First-principles data

* SnBaP2O8 (C2/m), neutral O interstitial, pure-element reservoirs, 36-atom supercell: SevenNet-l3i5 (machine-learned potential) formation energy 1.90 eV
* InGaPAs (R3m), S substituting for P, 1 in 7: SevenNet-l3i5 (machine-learned potential) substitution energy -0.58 eV
* Ba2PCl (11-20) (R-3m), 9.2 Å thick film: DFT (PBEsol) electron affinity 1.82 eV
* InGaAl2Sb4 (I-42m): DFT (PBEsol) volume 30.3 Å³/atom
* ZrHfH4 (C2/m): DFT (PBEsol) density of states within about 0.2 eV of the Fermi level 0.183 states/eV per atom
* anatase hafnium oxide (I41/amd), neutral Hf vacancy defect, supercell of 30 atoms, under hafnium-rich conditions: DFT (PBEsol) formation energy 18.43 eV
* Co3Au (Pm-3m): LAK magnetic moment 1.44 μB/atom
* Bi4Sb2Te9, neutral antisite Bi on the Sb sublattice in a sheet, 30-atom simulation cell: HSE06@PBE calculated widest gap near the Fermi level 1.284 eV, calculated gap between filled and empty levels 1.284 eV
* zinc-blende SnC (F-43m), (110) surface, 3.6 Å film, hydrogen-capped: HSE06@PBE calculated band gap 3.86 eV
* Mg4ZnO5 (C2/m), (100) surface, 12.9 Å film: rigid-ion Morse (force field) surface energy 2.87 J/m2
* α-GeSe (Pnma), sheet, 4 layers: HSE06@PBE electron affinity 3.49 eV [expt.: GeSe (Pnma): electron affinity = 4.27 eV (ionisation energy less the band gap)]
* dicalcium nitride (Ca2N) (R-3m), (11-20) facet, 5.3 Å thick film: DFT (PBEsol) surface energy 0.95 J/m2